First-principles data

[SCAN] BaMn2P2 (space group I4/mmm): elastic stiffness constant C33 = 93.4 GPa, elastic stiffness constant C44 = 29.5 GPa, elastic stiffness constant C66 = 42.1 GPa
[revPBE+D3] SrGeO3 (space group Pm-3m): elastic stiffness constant C33 = 295 GPa, elastic stiffness constant C44 = 144 GPa, elastic stiffness constant C66 = 144 GPa
[vdW-DF3-opt2] B1 LiCl: elastic stiffness constant C33 = 64.4 GPa, elastic stiffness constant C44 = 26.8 GPa, elastic stiffness constant C66 = 26.8 GPa [lab value: C44 24.9 GPa (rock salt, single crystal)]
[r2SCAN+D4] mullite-type Bi2Ga4O9: elastic stiffness constant C33 = 226 GPa, elastic stiffness constant C44 = 69.5 GPa, elastic stiffness constant C66 = 78.8 GPa
[DFT (PBE)] RbCaF3 (space group Pm-3m): elastic stiffness constant C33 = 99.6 GPa, elastic stiffness constant C44 = 19.9 GPa, elastic stiffness constant C66 = 19.9 GPa
[DFT (PBEsol)] NdB6 (space group Pm-3m): elastic stiffness constant C33 = 479 GPa, elastic stiffness constant C44 = 66.9 GPa, elastic stiffness constant C66 = 66.9 GPa [lab value: C44 59 GPa (single crystal, 200 K, ultrasonic)]
[PBE+D3] zinc-blende AlAs: elastic stiffness constant C33 = 109 GPa, elastic stiffness constant C44 = 53.2 GPa, elastic stiffness constant C66 = 53.2 GPa [lab value: C44 57.2 GPa (zinc blende, 300 K)]
[r2SCAN0] zinc-blende BeTe: elastic stiffness constant C33 = 106 GPa, elastic stiffness constant C44 = 55.1 GPa, elastic stiffness constant C66 = 55.1 GPa
[AM05] Ta2AlC MAX phase (space group P6_3/mmc): elastic stiffness constant C33 = 346 GPa, elastic stiffness constant C44 = 163 GPa, elastic stiffness constant C66 = 121 GPa
[vdW-DF2] chalcopyrite CdSnAs2: elastic stiffness constant C33 = 52.2 GPa, elastic stiffness constant C44 = 25.4 GPa, elastic stiffness constant C66 = 24.4 GPa
[DFT-LDA] Cs2AgBiCl6 double perovskite: elastic stiffness constant C33 = 64.6 GPa, elastic stiffness constant C44 = 8.5 GPa, elastic stiffness constant C66 = 8.5 GPa [lab value: C44 8.6 GPa (give or take 1, at 293 K, by Brillouin light scattering, on a single crystal)]
[B3LYP] beta-LiGaO2: elastic stiffness constant C33 = 165 GPa, elastic stiffness constant C44 = 54.6 GPa, elastic stiffness constant C66 = 56.9 GPa
[vdW-DF2] olivine-type BeAl2O4: elastic stiffness constant C33 = 474 GPa, elastic stiffness constant C44 = 130 GPa, elastic stiffness constant C66 = 117 GPa
[BEEF-vdW] delafossite CuCrO2: elastic stiffness constant C33 = 409 GPa, elastic stiffness constant C44 = 30.9 GPa, elastic stiffness constant C66 = 66.5 GPa [lab value: C33 470 GPa (experimental value quoted from Aktas et al.)]
[r2SCAN0] CuInTe2 (space group I-42d): elastic stiffness constant C33 = 69.1 GPa, elastic stiffness constant C44 = 31.2 GPa, elastic stiffness constant C66 = 31.1 GPa
[DFT (PBEsol)] sylvanite (AgAuTe4): elastic stiffness constant C33 = 97.3 GPa, elastic stiffness constant C44 = 19.2 GPa, elastic stiffness constant C66 = 36.1 GPa